crystal	symmetry	case	functional	remark	result	measured
rhombohedral RhZnF6	R-3	(0001)-plane biaxial strain: +1.6%	HSE	-	net magnetization 0.1 μB/atom	-
tetragonal Sn2VTa	I4mm	-	HSE	-	formation energy 0.0 eV per atom	-
tetragonal Al4GeSb2Te	I-42m	-	GGA-PBEsol	-	reciprocal of the direction-averaged inverse hole effective mass 0.185 m_e; GH 28.72 GPa; Young's modulus (Voigt–Reuss–Hill average) 73.08 GPa; C11 79.56 GPa; C12 40.52 GPa; C13 40.16 GPa	-
cubic SnAgLi2	F-43m	-	AM05	-	N(E) within ~0.2 eV of EF 0.259 states/eV per atom; avg. Fermi velocity vF 10.37 10⁵ m/s; Drude plasma energy ħω_p averaged over directions 6.584 eV; direction-averaged ρλ 11.96 10⁻¹⁶ Ω m²	-
K4CdP2	R-3m	-	PET-OMAD-S (machine-learned potential)	-	mean atomic volume 35 Å3/atom	-
monoclinic SnY2Te4	C2/m	-	mBJ	-	computed band gap 0.8 eV	-
rhombohedral TaS2H	R3m	-	RPA@r2SCAN	-	formation energy -1.0 eV per atom	-
monoclinic Sn2Si3Ge3	Pm	under uniaxial strain of +1% in the [001] direction	GGA-PBEsol	-	mean atomic volume 24 Å3/atom	-
cubic SnRhMnTi	F-43m	using the TiMnRhGe cell parameters	LDA	-	maximum site-projected spin moment 0.000 μ_B	-
tetragonal Al4PAs3	P-4m2	-	HSE	-	computed smallest direct gap 2.128 eV	-
YNi2Zn	R-3m	-	HSE	-	N(E) within ~0.2 eV of EF 0.455 states/eV per atom; avg. Fermi velocity vF 5.471 10⁵ m/s; GH 37.61 GPa; Young's modulus (Voigt–Reuss–Hill average) 99.33 GPa; C11 173.7 GPa; C12 80.64 GPa	-
tetragonal Ni2PdIrSi2	P4mm	-	HSE	-	computed band gap 0.0 eV	-
half-Heusler lithium zinc nitride	-	under uniaxial strain of +0.5% in the [111] direction	HSE06@PBE	-	computed band gap 1.9 eV	unstrained LiZnN (F-43m): band gap 1.91 eV (at an unstated temperature)
rhombohedral SnSrSc2O6	R3	-	LDA	doubtful	reciprocal of the direction-averaged inverse hole effective mass 2.409 m_e	-
monoclinic PbCa2Br6	C2/m	(001)-plane biaxial strain: +1.2%	HSE06+D3(BJ)	-	computed band gap 4.2 eV	-
tetragonal Sc2AgAsSe2	I-4m2	under uniaxial strain of +3% in the [100] direction	HSE	-	computed band gap 1.9 eV	-
monoclinic Zn5S2SeTe2	Cm	(001)-plane biaxial strain: +1%	DD-r2SCANH+SOC	-	computed smallest direct gap 2.226 eV	-
HgGeF6	R-3	-	GGA-PBEsol	-	GH 11.99 GPa; Young's modulus (Voigt–Reuss–Hill average) 30.38 GPa; C11 34.63 GPa; C12 5.86 GPa; C13 19.78 GPa	-
triclinic GaSeH	P1	-	rVV10	-	mean atomic volume 22 Å3/atom	-
Na2AgRhCl6	R3	-	DD-r2SCANH	-	computed band gap 5.0 eV	-
orthorhombic AgCs3F4	Immm	-	vdW-DF3-opt2	-	formation energy -2.4 eV per atom	-
cubic Cu4AuHf	F-43m	-	HSE	-	minimum optical phonon frequency ω_min at the Γ point (imaginary modes negative) 97.01 cm-1	-
CsAlS2	C2/c	-	r2SCAN+D4	-	average ε∞ 3.308; mean long-wavelength refractive index 1.819	-
orthorhombic Al2CuIrRu2	F222	-	PET-OMAD-S (machine-learned potential)	-	mean atomic volume 14 Å3/atom	-